Computed values

At the LDA level, ordered Ta0.25Nb0.75N (space group Pmm2) shows a lattice constant a of 2.918 Å, a lattice constant b of 5.692 Å and a lattice constant c of 5.056 Å.
At the LDA level, a nanosheet of ordered In0.5Ga0.5S0.5Se0.5 (space group R3m) (1 ML) (remark: doubtful) shows an electron affinity of 4.68 eV.
At the PBEsol level, neutral V_O (next to 3 Mg and 1 Zn) in ordered Mg0.5Cd0.25Zn0.25O (space group Pm) (+0.8% biaxial strain in the (001) plane of the ordered structure, 32-atom supercell) shows a mean outward shift of the defect site's first shell of neighbours of 0.029 Å and a largest shift of a host atom of 0.201 Å.
At the LAK level, the (10-10) surface of Sn3SSe2 (space group P-3m1) (7.2 Å film) (remark: doubtful: it includes the strain energy of another functional's geometry) shows a surface energy of -0.03 J/m2.
At the PBE level, Pb6SeS5 (space group C2/m) (remark: doubtful) shows a hole mass (harmonic mean over directions) of 0.146 m_e.
At the PBE level, a (0001)-oriented surface of 4H-germanium (13.3-Å-thick slab passivated with hydrogen) shows an electron affinity of 4.24 eV.
At the PBEsol level, In substituting for Ti in rutile TiO2 (space group P42/mnm) (under +1.2% of biaxial strain in the (001) plane, 1 in 8) shows a substitution energy of 6.43 eV.
At the PBEsol level, Hf2Zr2Ni7Ge6 (space group Fmmm) (remark: doubtful: it includes the strain energy of another functional's geometry) shows a formation energy of -0.66 eV/atom.
According to PBE, B_C (next to 6 Nb) in HfNbAlC (space group P-3m1) (1/8 substitution) has a density of states within about 0.4 eV of the Fermi level of 0.353 states/eV per atom.
According to non-SCC DFTB (tight binding), a (110)-oriented surface of silicon(IV) oxide (space group C2221) (thickness t = 4.4 Å) has a surface energy of 0.71 J/m2. When SiO2 (phase not stated) is measured, the mean surface energy is 0.287 J/m².
According to PBE+D3(BJ), F_O (next to 3 V) in WVO4 (space group P-6m2) (1/16 substitution) has a lattice constant a of 2.795 Å, a mean distance from the doped site to its 3 nearest neighbours of 2.119 Å and a change in volume per atom of 0.557 %.
At the PBE level, Ti6BGa2 (space group P-62m) shows a volume of 15.4 Å³/atom.
According to PBE+D3(BJ), a (11-20)-oriented surface of Cd2AsBr (space group P3m1) (thickness t = 4.4 Å) has an ionization potential of 5.48 eV.
According to PET-OMat-S (machine-learned potential), neutral V_Te in TaSTe (space group I-4m2) (vs. pure elements, 24 atoms/cell) has a formation energy of 1.26 eV.
At the SevenNet-0 (machine-learned potential) level, a (100)-oriented surface of FeCoNi (space group I4mm) (thickness t = 4.9 Å) shows a surface energy of 2.00 J/m2.
At the PBEsol level, Sb_Ge in ThNi2Ge2 (space group I4/mmm) (with 10% antimony and +0.75% equibiaxial strain parallel to (001) in the ordered crystal's frame) shows a lattice constant a of 4.165 Å, a lattice constant c of 9.643 Å, a mean distance from the doped site to its 5 nearest neighbours of 2.585 Å and a change in volume per atom of 1.179 %.
At the RPBE level, Al2H3P3O9 (space group P63/m) (remark: doubtful: it includes the strain energy of another functional's geometry) shows a formation energy of -1.93 eV/atom.
At the PBEsol level, neutral V_Mo (site 1 of 3) in TaWMo3P5 (space group P3m1) (vs. pure elements, 30 atoms/cell) (remark: doubtful: it includes the strain energy of another functional's geometry) shows a formation energy of 2.44 eV.
According to PBE, neutral V_Pd in C15 CaPd2 (Pd-rich case, periodic cell with 24 atoms) (remark: doubtful: it includes the strain energy of another functional's geometry) has a formation energy of 1.57 eV.
At the rev-vdW-DF2 level, W3ZrGeSi4 (space group Cm) shows a formation energy of -0.02 eV/atom.
At the PET-MAD-S 1.6 (machine-learned potential) level, ordered Mg0.5Cd0.5O (space group P4/mmm) shows a volume of 11.5 Å³/atom.
At the r2SCAN level, beta-AgLi (space group Pm-3m) shows a volume of 15.3 Å³/atom. In experiments on it, the volume is 15.90 Å³/atom (diffraction).
According to PBE, the (010) surface of PdNiSi2 (space group Pmc21) (5.9 Å film) has a density of states within about 0.2 eV of the Fermi level of 0.571 states/eV per atom.
According to vdW-DF, diiron phosphide (space group P4/nmm) has a density of states within about 0.4 eV of the Fermi level of 0.927 states/eV per atom, a spin polarisation near the Fermi level of -56.79 % and a largest spin moment on one atom of 1.853 μB. In the lab, Fe2P (P-62m) shows an ordered moment of 1.7 μB (single crystal, for Fe, 77 K, polarized neutron diffraction at liquid-nitrogen temperature).